rhombohedral VHfCN (R3m) (uniaxial [1-100] strain of +2%) was studied in GGA-PBEsol, where its lattice constant a equals 3.119 Å, its c equals 14.86 Å, its density ρ equals 10.29 g/cm3, its mean nearest-neighbour distance equals 2.136 Å, its smallest first-neighbour distance of nitrogen equals 2.144 Å and its first-shell N bond distance (max.) equals 2.232 Å.
Co2Pd (P-3m1) (-1.5% uniaxial strain along [0001]) was studied in GGA-PBE, where its lattice constant a equals 2.639 Å, its c equals 6.207 Å, its density ρ equals 9.948 g/cm3, its mean nearest-neighbour distance equals 2.487 Å, its smallest first-neighbour distance of palladium equals 2.639 Å and its first-shell Pd bond distance (max.) equals 2.651 Å.
Within GGA-PBEsol, monoclinic ordered Ga0.75Al0.25Sb0.25P0.25As0.5 (Pm) ((001) in-plane biaxial strain of +1.5%) is found to have a lattice constant a of 5.793 Å, a lattice parameter b of 4.110 Å, a c of 8.040 Å, a density ρ of 4.674 g/cm3, a mean nearest-neighbour distance of 2.450 Å and a smallest first-neighbour distance of aluminum of 2.404 Å.
Within GGA-PBEsol, monoclinic Fe4CoNi (Pm) is found to have a lattice constant a of 2.419 Å, a lattice parameter b of 3.963 Å, a c of 6.847 Å, a density ρ of 8.625 g/cm3, a mean nearest-neighbour distance of 2.408 Å and a β angle of the conventional unit cell of 90.23 °.
Measurements on TiSi2 (Fddd) find a = 4.8, b = 8.27, c = 8.55 Å (quoted from Rosenkranz and Frommeyer, on the paper's own axes). Measurements on TiSi2 (Fddd) at ambient pressure find a density of 4.07 g/cm³. Within GGA-PBEsol, C54 TiSi2 (under 6 GPa) is found to have a lattice constant a of 4.702 Å, a lattice parameter b of 8.064 Å, a c of 8.415 Å, a density ρ of 4.331 g/cm3, a mean nearest-neighbour distance of 2.496 Å and a smallest first-neighbour distance of silicon of 2.491 Å.
orthorhombic SrTiSn2Si2 (Amm2) was studied in GGA-PBEsol, where its lattice constant a equals 6.795 Å, its lattice parameter b equals 3.930 Å, its c equals 9.994 Å, its density ρ equals 5.339 g/cm3 and its mean nearest-neighbour distance equals 2.796 Å.
Within GGA-PBE, orthorhombic NbWO4 (Cmmm) (under 4 GPa) is found to have a lattice constant a of 6.991 Å, a lattice parameter b of 7.053 Å, a c of 2.776 Å, a density ρ of 8.267 g/cm3, a mean nearest-neighbour distance of 1.994 Å and a smallest first-neighbour distance of tungsten of 1.959 Å.
Within r²SCAN+D3(BJ), trigonal HfSnS4 (P-3m1) (uniaxial [11-20] strain of -1.6%) is found to have a lattice constant a of 3.633 Å, a c of 11.85 Å, a density ρ of 5.266 g/cm3, a mean nearest-neighbour distance of 2.539 Å, a smallest first-neighbour distance of sulfur of 2.529 Å and a first-shell S bond distance (max.) of 2.571 Å.